Crystal, Symmetry, System, Method, Remark, Result, expt.
HfPd6Sn, #123, -, BEEF-vdW, -, net magnetization 0.00 μB/atom, -
VRh4Pt4, #139, -, r²SCAN, -, net magnetization 0.00 μB/atom, -
TbNb2Al4, I4/mmm, -, r²SCAN, -, bulk modulus B0 120 GPa, -
chalcopyrite MgSiAs2, -, -, HSE, -, calculated min. direct gap 1.80 eV, band gap 1.83 eV
Hf4Mn2In5, #55, -, r²SCAN, -, largest local moment 2.94 Bohr magnetons; μ_0M_s 0.19 T; spin polarization ratio at the Fermi energy (absolute value) 21 %; E(lowest non-FM order) − E(FM) 12 meV per magnetic atom, -
Na24LaEr7Br48, #2, -, r2SCAN+rVV10, -, volume per atom 28.6 Å³ per atom, -
Ba3SrRu2O9(001), #15, -, r²SCAN, may be polar, surface energy γ 1.13 J/m2, -
LuPtP(210), #62, -, r²SCAN, -, ionization potential (IP) 3.88 eV, -
Cu2InGaS4, #121, -, r2SCAN+rVV10, -, calculated band-gap energy 0.61 eV, -
In6Se3S2, #166, V_{Se}^×, r2SCAN+rVV10, -, M_tot(with vacancy) − M_tot(pristine) 0.00 Bohr magnetons, -
Ca3Zr2O7, #63, -, r2SCAN+rVV10, -, net magnetization 0.00 μB/atom, -
Ag2HgSnTe3S, #8, -, r²SCAN, -, bulk modulus B0 41 GPa, -
tetragonal In2S3, -, spin polarisation off, r2SCAN+rVV10, -, volume per atom 23.8 Å³ per atom, "In2S3 (I41/amd): volume 23.49 Å³/atom (293 K, diffraction)"
ZnBeO2, #33, -, DD-RSH-CAM with spin-orbit coupling, -, calculated band-gap energy 6.56 eV, -
Mg2WO5, Cmcm, -, r²SCAN, -, electron polaron level depth (E_CBM − ε_pol) 1.19 eV; EST (electron) 0.38 eV; self-trapping energy of a metal- or metalloid-centered electron polaron 0.38 eV, -
BaTa2O6(010), #55, -, r²SCAN, -, surface energy γ 0.90 J/m2, -
thorite (ThSiO4), -, -, HSE, -, calculated min. direct gap 7.09 eV; ρ 6.69 g/cc; formation energy ΔEcp relative to the most competing phases -16 meV/atom, "density 6.668 g/cm³ (thorite, X-ray)"
Y3Cu4Ge4, #71, -, r²SCAN, -, volume per atom 17.5 Å³ per atom, -
TiMn8Ni9Al18, C2/m, (110) surface, r²SCAN, -, surface energy γ 1.97 J/m2, -
BiSb3Te6, #160, -, HSE, -, calculated band-gap energy 0.54 eV, "BiSb3Te6 (alloy, R-3m): band gap 0.17 eV (FTIR absorption edge)"
TbRhGe, Pnma, -, r²SCAN, -, bulk modulus B0 127 GPa, -
Ta5W5Mo2, #123, -, r²SCAN, -, net magnetization 0.00 μB/atom, -
Rh7Sn, #225, -, r²SCAN, -, vF (rms) 5.04 10⁵ m/s; plasma frequency for light polarized along a 6.71 eV; plasma frequency for light polarized along b 6.71 eV; unscreened plasma frequency along c 6.71 eV, -
LiRuIn2, #225, -, r²SCAN, -, net magnetization 0.00 μB/atom, -